With PBEsol+D3, we obtain for Sb4Se3Te3(010) surface (#12) (8.3 Å thick film) an ionisation energy of 4.8 eV.

Calculations on HgCd2Mg2TeSe4(100) surface (#5) (14.5 Å thick film) with optB88-vdW (remark: doubtful: the cells may differ in a second way, such as a distortion that only some of them made, so their differences needn't come from the stated change) yield an ionisation energy of 5.7 eV.

Calculations on beta-zinc pyrovanadate(110) surface (#12) (15.1 Å thick film) with LDA+U yield an ionisation energy of 7.7 eV.

Calculations on a 2D sheet of WS2 (tungsten(IV) sulfide) (#194) (5 ML) with DFT-LDA yield an ionisation energy of 5.3 eV. Experimentally, WS2 (R3m) has an ionisation energy of 5.74 eV (film, 1 layer).